Computed values

[the free ion's multiplets] RbEuV2O7 (R3): free-ion μ_eff of the f ion at 300 K = 3.1 μB
[r²SCAN] Ni4Sn7As6 (R-3): total magnetic moment per atom = 0.0 Bohr magnetons per atom
[r²SCAN] CaMoO4 (P4/nbm): enthalpy of formation = -2.7 eV atom⁻¹ [measured: CaMoO4 (I41/a): formation enthalpy = -1546 kJ/mol, or -2.671 eV/atom (298 K, Kubaschewski's thermochemical tables)]
[r²SCAN] LiSbO3 (C2/m): calculated bandgap = 3.6 eV